DFT results

| compound | symmetry | system | experiment | functional | theoretical smallest direct gap [eV] |
|---|---|---|---|---|---|
| SrCaZr2O6 | P4/mmm | - | - | mBJ | 4.701 |
| AlB3N3P | Pmm2, no. 25 | at 3 GPa | - | HSE06@PBE | 2.022 |
| 1T-HfSe2 | P-3m1 | +1.6% biaxial strain in the (0001) plane, other dimensions held | unstrained HfSe2 (1T, P-3m1): smallest direct gap 2.02 eV (reflectivity) | B3PW91 | 2.552 |
| ordered In0.75Ga0.25Se | Cm, no. 8 | uniaxial strain ∥ [010]: +1.2% | - | r²SCAN+D3(BJ)-ATM | 0.775 |